HgCaC4N4S4 (I-4) by optB88-vdW (remark: without LO-TO splitting) => top optical phonon 2099 cm-1
cubic gallium(III) antimonide by DFT-PBEsol => mean lattice thermal conductivity at 300 K 31.86 W/(m K), mean lattice thermal conductivity at 300 K with a single isotope of each element 32.71 W/(m K); vs experimental value: thermal conductivity 40 W/(m K) (300 K)
BeZnI4 (I222) by PBEsol+D3(BJ) (remark: doubtful: it includes the strain energy of another functional's geometry) => energy of formation -0.9 eV/atom
K2CdSiSe4 (I-4) by PET-OMat-S+D3(BJ) (machine-learned potential) => elastic constant C11 55.08 GPa, elastic constant C12 21.57 GPa, elastic constant C13 18.11 GPa, elastic constant C33 22.97 GPa, elastic constant C44 9.20 GPa
CrCuTe4 (P2/m), ε_biax = +1.5% in the (100) plane by HSEsol => computed band gap 0.0 eV
HgCd2Te3 (Pmn21) by DFT-HSE06 => energy of formation -0.5 eV/atom
IrSbTe (P213) by DFT-HSE06 => computed smallest direct gap 1.672 eV
LaLuO3 (Pmn21) by DFT-PBEsol => static permittivity 28; vs experimental value: LaLuO3 (perovskite, Pnma): static permittivity 22 (single crystal)
SrZn2Al2 (P4/mmm) by optPBE-vdW => energy of formation -0.3 eV/atom
Al5InAs6 (P-31m), -3% strain along [1-100], no Poisson relaxation by DFT-PBEsol => lowest optical phonon at the zone centre (negative if imaginary) 64.47 cm⁻¹
ScZrCu2Ga2 (P-6m2) by DFT-PBEsol => lowest optical phonon at the zone centre (negative if imaginary) 90.35 cm⁻¹, resistivity from phonons at 300 K (in the basal plane) 74.70 μΩ cm, resistivity from phonons at 300 K (along c) 65.95 μΩ cm, electron-phonon coupling constant λ 0.744, electrons' mean free path at 300 K 3.028 nm
Sc3InAlN5 (Imm2) by DFT-PBEsol (remark: doubtful) => mean electron mass 0.39 m_e
B8P5Sb3 (Pm) by DFT-r2SCAN => energy of formation 0.0 eV/atom
BeCu2Cl4 (I-42m), at 16 GPa by HSE12s => computed band gap 5.0 eV
pyrochlore Lu2Ti2O7 (Fd-3m), +1% uniaxial strain along [001] by DFT-PBEsol (remark: without LO-TO splitting) => top optical phonon 784 cm-1
ScMnNiRh (Pmmm) by DFT-HSE06 => computed band gap 0.0 eV